{"formula": "RbAuSe", "sg": "Cmcm, No. 63", "xc": "DD-r2SCANH with spin-orbit coupling", "excess of the least direct gap over the band gap by DD-r2SCANH [eV]": 0.33}
{"formula": "MgNiS4", "sg": "P21/c, No. 14", "xc": "DFT-r2SCAN", "density [g/cm³]": 3.34, "cohesive energy [eV/atom]": 3.75}
{"formula": "Ni2PdBr6", "sg": "P-3m1", "xc": "r2SCAN+rVV10", "formation energy [eV/atom]": -0.57}
{"formula": "CsMnCl3", "sg": "R-3m, No. 166", "xc": "DFT-PBE", "largest atomic moment [μB]": 4.32, "magnetisation [T]": 0.00, "lead of parallel spins over the best other order [meV per magnetic atom]": -61}
{"formula": "Na5Mg2Mn5O14", "sg": "Cmcm", "xc": "r2SCAN+rVV10", "shear modulus [GPa]": 56, "Young's modulus [GPa]": 142}
{"formula": "K2MoBr4", "sg": "P4/mmm", "xc": "r2SCAN+U", "largest atomic moment [μB]": 2.88, "magnetisation [T]": 0.00, "lead of parallel spins over the best other order [meV per magnetic atom]": -54}
{"formula": "La2NiMnO6", "sg": "P63/mmc, No. 194", "xc": "DFT-HSE06", "band gap by HSE06 [eV]": 0.00, "observed": "La2NiMnO6 (P21/c): band gap 1.4 eV"}
{"formula": "spinel CdFe2O4", "sg": "Fd-3m, No. 227", "xc": "DFT-r2SCAN", "bulk modulus [GPa]": 170}
{"formula": "LiAlV4O6", "sg": "C2/m", "xc": "r2SCAN+U", "density [g/cm³]": 4.82}
{"formula": "GeNb3S6", "sg": "P63/mcm", "xc": "DFT-PBE", "volume [Å³/atom]": 20.1, "observed": "volume 19.47 Å³/atom (diffraction)"}
{"formula": "Mn2OSe", "sg": "P4/mmm, No. 123", "xc": "r2SCAN+rVV10", "theoretical band gap [eV]": 0.83}
{"formula": "Fe3Br2Cl4", "sg": "P31m", "xc": "r2SCAN+rVV10", "largest atomic moment [μB]": 3.50, "magnetisation [T]": 0.00, "lead of parallel spins over the best other order [meV per magnetic atom]": -8}